HSE06 gives lead monoxide (Pmn21) a calculated min. direct gap of 2.85 eV. As measured, PbO (P4/nmm) has a smallest direct gap of 2.84 eV (300 K, optical absorption). HSE06 predicts that AlCdCuTe3 (I-42d) has a calculated min. direct gap of 1.89 eV and a calculated band gap with SOC of 1.64 eV. HSE06 predicts that zincblende gallium(III) arsenide (F-43m) has a calculated min. direct gap of 1.28 eV, a calculated band gap with SOC of 1.17 eV, a theoretical density of 5.24 g/cm³ and an E_compound − E_competing phases of -451 meV/atom. Experiment gives it a band gap of 1.42 eV (cubic, direct), a band gap of 1.42 eV (300 K, bulk) and a density of 5.32 g/cm³ (cubic, 298 K). r2SCAN gives BiCa2O6Sc (P21/c) a calculated min. direct gap of 2.82 eV. HSE06 predicts that reidite (zirconium orthosilicate) has a calculated min. direct gap of 6.08 eV and a calculated band gap with SOC of 5.97 eV. When ZrSiO4 (I41/amd) is measured, the band gap is 7.1 eV (estimate from synchrotron-excited luminescence spectra). HSE06 gives CuGaMnS3 (C2221) a calculated min. direct gap of 2.63 eV. r²SCANh predicts that Ga3AlP4 (P-43m) has a calculated min. direct gap of 2.40 eV, a calculated band gap with SOC of 2.33 eV, a theoretical density of 3.69 g/cm³ and an E_compound − E_competing phases of 4 meV/atom. HSE06 gives AsScTe (Pnma) a calculated min. direct gap of 0.61 eV, a calculated band gap with SOC of 0.46 eV, a theoretical density of 6.18 g/cm³ and an E_compound − E_competing phases of 37 meV/atom. HSE06 gives GaO6TaTi (P42nm) a calculated min. direct gap of 3.56 eV, a theoretical density of 6.84 g/cm³ and an E_compound − E_competing phases of 34 meV/atom. HSE06 predicts that CuHfSe3Tl (Cmcm) has a calculated min. direct gap of 1.28 eV. HSE06 gives AgBaSe3Y (Cmcm) a calculated min. direct gap of 2.39 eV. HSE06 gives Ag2BeSnTe4 (I-42m) a calculated min. direct gap of 0.30 eV and a calculated band gap with SOC of 0.06 eV. HSE06 predicts that Ca2In2S5 (P-3m1) has a calculated min. direct gap of 1.67 eV and a calculated band gap with SOC of 1.64 eV. HSE06 gives Ba3Sc2O5Te (P4/mmm) a calculated min. direct gap of 2.73 eV. HSE06+D3 predicts that Mo3Na2O16Te3 (C2) has a calculated min. direct gap of 3.78 eV, a calculated band gap with SOC of 3.65 eV, a theoretical density of 4.99 g/cm³ and an E_compound − E_competing phases of 12 meV/atom. Measurements on it find a band gap of 2.95 eV. HSE06 predicts that 2H-silver cobaltite has a calculated min. direct gap of 3.49 eV and a calculated band gap with SOC of 2.76 eV. HSE06 predicts that NNb2O5Y (Pnma) has a calculated min. direct gap of 3.42 eV, a calculated band gap with SOC of 3.42 eV, a theoretical density of 5.62 g/cm³ and an E_compound − E_competing phases of 81 meV/atom. HSE06 predicts that Zr7O11N2 (P1) has a calculated min. direct gap of 4.64 eV, a calculated band gap with SOC of 4.60 eV, a theoretical density of 6.02 g/cm³ and an E_compound − E_competing phases of 45 meV/atom. HSE06 gives β-zirconium nitride bromide a calculated min. direct gap of 3.06 eV and a calculated band gap with SOC of 2.33 eV. HSE06 gives Cu2CdSiTeSe3 (Cm) a calculated min. direct gap of 1.38 eV. HSE06 predicts that Ba3O9W2 (R-3c) has a calculated min. direct gap of 5.08 eV. HSE06 gives CaTe2O5 (P21/c) a calculated min. direct gap of 4.82 eV. HSE06 predicts that rubidium silver bismuth chloride (Fm-3m) has a calculated min. direct gap of 3.81 eV. HSE06 predicts that Na2S4SiZn (I-4) has a calculated min. direct gap of 4.43 eV, a theoretical density of 2.47 g/cm³ and an E_compound − E_competing phases of 14 meV/atom. HSE06 gives Ag2GeSe4Sr (I222) a calculated min. direct gap of 0.85 eV and a calculated band gap with SOC of 0.78 eV. HSE06 predicts that orthorhombic lanthanum indium oxide (Pnma) has a calculated min. direct gap of 4.31 eV. HSE06 predicts that CdCu2GeSe2Te2 (Fmm2) has a calculated min. direct gap of 0.62 eV and a calculated band gap with SOC of 0.50 eV. HSE06 predicts that NdBi2O4Cl (P4/mmm) (remark: 4f levels left out) has a calculated min. direct gap of 2.70 eV and a calculated band gap with SOC of 2.11 eV. HSE06 gives AgCl3Mg (R-3) a calculated min. direct gap of 4.73 eV. HSE06 predicts that Sr5CaAl2O8F2 (Fmm2) has a calculated min. direct gap of 6.41 eV. HSE06 gives BiCdCsTe3 (Cmcm) a calculated min. direct gap of 1.51 eV and a calculated band gap with SOC of 0.71 eV. HSE06 predicts that BeCu2GeS4 (I-4) has a calculated min. direct gap of 2.31 eV and a calculated band gap with SOC of 2.18 eV.